When In2GaAlAs4 (Pmm2) (-1.6% biaxial strain in the (100) plane) is calculated with DFT (PBEsol), the elastic strain energy is 5.424 meV atom⁻¹ and the average in-plane normal stress (+ tensile, − compressive) is -2.055 GPa. We ran DFT (PBE) on rhombohedral aluminum carbide (R3̄m, rhombohedral) (+3.6% biaxial strain in the (11-20) plane) and found that its elastic strain energy is 30.65 meV atom⁻¹ and its average in-plane normal stress (+ tensile, − compressive) is 11.12 GPa. We ran DFT (PBEsol) on the Y-Ga compound YGa₂ (P6/mmm, hexagonal) (remark: doubtful: two programs disagree under PBEsol) and found that its minimum optical phonon frequency ω_min at the Γ point (imaginary modes negative) is 44.19 cm⁻¹. We ran DFT-LDA on Mn3SnN (R-3m) and found that its N(E) within ~0.4 eV of E_F is 0.869 states/eV per atom and its largest on-site spin moment is 2.025 μB. Measurements on Mn3SnN (Pm-3m) find an ordered moment of 2.5 μB (powder, for Mn, 250 K, neutron diffraction). When gamma-CuTi-type ZrAg is calculated with r2SCAN meta-GGA, the incompressibility is 115 GPa. When ordered Sc₀.₅Ga₀.₂₅Al₀.₂₅N (R3m, rhombohedral) (at 9 GPa) is calculated with DFT (PBE), the relative change in volume ΔV/V_0 is -3.881 %. We ran r2SCAN meta-GGA on nickel antimonide (NiSb₃) (Im3̄, cubic) and found that its minimum optical phonon frequency ω_min at the Γ point (imaginary modes negative) is 67.58 cm⁻¹. We ran DFT (PBEsol) on aluminium sulfide (Al₂S₃) (Cc, monoclinic) (on the lattice of Al2Se3) and found that its electron effective mass m* is 0.33 m_e.